Calculated properties

Zn<sub>2</sub>Cu<sub>2</sub>RbAs<sub>3</sub> in P-4m2, #115 by r2SCAN → density 5.648 g/cm³, mean distance to the nearest neighbour 2.600 Å, lattice constant a 4.025 Å, lattice constant c 10.31 Å, mean distance from the Cu site to its 9 nearest neighbours 2.728 Å
Bi3Sb2S2 in C2/m by r2SCAN → density 7.201 g/cm³, mean distance to the nearest neighbour 2.813 Å, lattice constant a 14.55 Å, lattice constant b 4.237 Å, lattice constant c 7.409 Å, β of the conventional cell 109.4 °
C<sub>10</sub>O<sub>10</sub>Re<sub>2</sub> in C2/c, #15 by r²SCAN+rVV10 → density 3.198 g/cm³, mean distance to the nearest neighbour 1.216 Å, lattice constant a 17.32 Å, lattice constant b 6.791 Å, lattice constant c 14.16 Å, β of the conventional cell 125.6 ° [measured: b = 7.119 Å (X-ray diffraction, on the paper's own axes)]
ScK<sub>3</sub>F<sub>6</sub> in I4/m, #87 by HSE06 → density 2.594 g/cm³, mean distance to the nearest neighbour 2.216 Å, lattice constant a 6.239 Å, lattice constant c 9.087 Å, mean distance from the Sc site to its 6 nearest neighbours 2.018 Å
ordered Hf<sub>0.5</sub>Ti<sub>0.5</sub>Se<sub>2</sub> in C2/c, #15 by r²SCAN+D3(BJ) → density 6.375 g/cm³, mean distance to the nearest neighbour 2.562 Å, lattice constant a 12.65 Å, lattice constant b 7.299 Å, lattice constant c 13.77 Å, β of the conventional cell 117.3 °
cubic TaKO<sub>3</sub>, (110) biaxial strain, ε = +1% by HSE06 → density 6.924 g/cm³, mean distance to the nearest neighbour 2.162 Å, shortest distance from Ta to its first shell of neighbours 1.998 Å, longest distance from Ta to its first shell of neighbours 2.014 Å, strain normal to the (110) plane -0.646 % [measured: unstrained TaKO3 (cubic perovskite, Pm-3m): density = 7.022 g/cm³ (calculated from crystal structure)]
CTe<sub>2</sub> in Pbcn, #60 by HSE06+D3 → density 3.826 g/cm³, lattice constant a 6.614 Å, lattice constant b 8.592 Å, lattice constant c 8.162 Å
ZrHf<sub>3</sub>S<sub>4</sub>Se<sub>4</sub> in P-3m1, #164 by r²SCAN+D3(BJ) → density 6.245 g/cm³, mean distance to the nearest neighbour 2.605 Å, lattice constant a 3.691 Å, lattice constant c 24.13 Å, mean distance from the Zr site to its 6 nearest neighbours 2.670 Å
ScAl2 in P6/mmm by r2SCAN → density 2.999 g/cm³, mean distance to the nearest neighbour 2.722 Å, lattice constant a 4.452 Å, lattice constant c 3.191 Å, mean distance from the Al site to its 3 nearest neighbours 2.570 Å [measured: ScAl2 (Fd-3m): density = 3.017 g/cm³ (X-ray density)]
BiSb5Te9 in P3m1 by r²SCAN+D3(BJ) → density 6.579 g/cm³, mean distance to the nearest neighbour 3.040 Å, lattice constant a 4.301 Å, lattice constant c 30.98 Å, mean distance from the Bi site to its 6 nearest neighbours 3.143 Å
Sc<sub>8</sub>SeS<sub>5</sub>Te<sub>6</sub> in Pm, #6 by r²SCAN+D3(BJ) → density 4.549 g/cm³, mean distance to the nearest neighbour 2.716 Å, lattice constant a 6.703 Å, lattice constant b 3.871 Å, lattice constant c 19.32 Å, β of the conventional cell 96.66 °
AgLuKFrCl<sub>6</sub> in F-43m, #216 by HSE06 → density 4.124 g/cm³, mean distance to the nearest neighbour 2.843 Å, lattice constant a 10.69 Å, mean distance from the Lu site to its 6 nearest neighbours 2.588 Å
Na4AlGa3O8 in P1 by r2SCAN → density 3.668 g/cm³, mean distance to the nearest neighbour 1.930 Å, lattice constant a 5.261 Å, lattice constant b 5.488 Å, lattice constant c 7.152 Å, mean distance from the Na site to its first shell of neighbours 2.296 Å
TaCu<sub>2</sub>ScO<sub>6</sub> in R3, #146 by PBEsol (remark: doubtful) → density 6.897 g/cm³, mean distance to the nearest neighbour 1.985 Å, lattice constant a 5.137 Å, lattice constant c 14.19 Å, mean distance from the Cu site to its 6 nearest neighbours 2.091 Å
WSe3 in Pm-3m by rev-vdW-DF2 → density 5.848 g/cm³, mean distance to the nearest neighbour 2.463 Å, lattice constant a 4.925 Å, shortest distance from W to another atom 2.463 Å
Cr<sub>4</sub>W<sub>4</sub>Ta in I4/mmm, #139 by r2SCAN → density 14.60 g/cm³, mean distance to the nearest neighbour 2.599 Å, lattice constant a 9.151 Å, lattice constant c 3.054 Å, mean distance from the Cr site to its 8 nearest neighbours 2.617 Å